First-principles data

1. L12 Fe3Pt (Pm-3m): DFT (r2SCAN) magnetization M 2.3 Bohr magnetons per atom [measured: saturation moment per atom 2.2 μB (Cu3Au (L1_2) type, ordered, extrapolated to 0 K, magnetization)]
2. BiSb5Te9, sheet, +1% uniaxial strain along a shortest lattice vector: WC electron affinity χ 4.4 eV
3. alpha-zirconium (#194): DFT-PBEsol DOS within ~0.2 eV of EF 1.010 states/eV per atom, Fermi velocity averaged over the Fermi surface 3.394 10⁵ m/s
4. Pt7Ni (P2/m), +2% biaxial strain in the (001) plane: DFT-PBEsol calculated VBM–CBM gap 0.0 eV
5. ZnCoTe2 (#156), biaxially strained by -1.5% in the (11-20) plane: DFT-PBE volume per atom 27 Å^3/atom
6. Mg4SnSiO8 (P3m1): DFT-PBE CBM effective mass 0.43 m_e
7. PbCdSi (#194): DFT-PBEsol E_form 0.4 eV atom⁻¹
8. SnNiCoSi (#99), biaxially strained by -0.5% in the (001) plane: PBEsol+SOC Fermi velocity averaged over the Fermi surface 3.498 10⁵ m/s
9. Cr3KO8 (#12), +2% [001] uniaxial strain: DFT-PBEsol lattice parameter along the a axis 8.594 Å, b-axis lattice constant 5.402 Å, c-axis length 7.771 Å, volumetric mass density 2.982 g/cm^3, mean nearest-neighbour distance 1.765 Å, shortest Cr–neighbor distance in the first coordination shell 1.608 Å [measured: Cr3KO8 (C2/m): a = 8.572, b = 5.463, c = 7.623 Å (X-ray powder diffraction, on the paper's own axes)]
10. LiNaI2O6 (#7): PBE+rVV10L directional harmonic mean hole mass ⟨1/mh*⟩⁻¹ 1.553 m_e
11. Ba2TiSnO6 (P4/mmm): DFT (r2SCAN) lattice parameter along the a axis 4.074 Å, c-axis length 8.114 Å, volumetric mass density 6.624 g/cm^3, mean nearest-neighbour distance 2.172 Å
12. brizziite (sodium antimonate), biaxially strained by -0.5% in the (0001) plane: DFT (LDA) strain energy per atom 0.609 meV/atom, average in-plane stress (tensile positive) -1.503 GPa